Computed values

crystal; space group; case; method; remark; result; measured
tetragonal tantalum monosulfide; I4_1md, No. 109; -; HSE03; -; average volume per atom 15.2 A^3/atom; -
Cr8Al3C; P422; -; PET-OMat-S (machine-learned potential); -; "elastic tensor component C44 72.98 GPa; νH 0.345; vL (polycrystal) 6.382 km s⁻¹; transverse acoustic velocity vT in polycrystalline form 3.101 km s⁻¹; Debye temperature from elastic constants 453.4 K"; -
Pt2Mo-type VNi2; Immm; -; MEAM (force field); doubtful: it relaxed to a cell whose proportions differ from the given one's by over 8%; average volume per atom 12.1 A^3/atom; volume = 11.57 Å³/atom (diffraction)
tetragonal AgCu2AsSe4; I-42m, No. 121; on the lattice of AgCu2AsS4; HSE06; -; theoretical minimum direct energy gap 0.916 eV; -
trigonal LaScNi2Sn2; P-3m1, No. 164; at 1 GPa; r²SCAN; -; "unit-cell parameter a 4.432 Å; c-axis lattice parameter 7.306 Å; ρ 7.197 g/cm3; mean NN distance 2.745 Å; shortest La–neighbor distance in the first coordination shell 3.319 Å; maximum distance from La to its first-shell neighbors 3.653 Å"; -
tetragonal ordered In2.5Ga0.5S4; I-4, No. 82; +2% uniaxial strain along [110]; PBEsol; without LO-TO splitting; highest phonon wavenumber at q = 0 (without LO–TO splitting) 319 1/cm; -
rhombohedral ordered Mg0.8Zn0.2S0.6Se0.4; R3m, No. 160; -1% biaxial strain in the (0001) plane; vdW-DF-cx; -; average volume per atom 23.8 A^3/atom; -
tetragonal WIr4Al3; P4/mmm, No. 123; on the lattice of WCu4Al3; r²SCAN; -; "mean NN distance 2.563 Å; mean bond length between the Ir site and its 12 nearest neighbours 2.653 Å"; -
WPt3In2; P4/mmm; -; PET-OMat-S (machine-learned potential); -; "G_VRH 37.74 GPa; E_VRH 105.2 GPa; elastic tensor component C11 226.2 GPa; elastic tensor component C12 143.4 GPa; elastic tensor component C13 130.9 GPa; elastic tensor component C33 232.2 GPa"; -
cubic aluminum niobate; F-43m, No. 216; -; PBEsol; -; "G_VRH 20.67 GPa; E_VRH 57.86 GPa; elastic tensor component C11 113.9 GPa; elastic tensor component C12 87.37 GPa; elastic tensor component C44 27.83 GPa"; -
V3Mn; Cmmm; -; PBEsol; -; B0 223 GPa; -
SnGeSeTe; P21/m; +1% uniaxial strain along [010]; optB88-vdW; -; "strain energy Es 0.363 meV atom⁻¹; σ_uniaxial (tensile > 0) 0.414 GPa"; -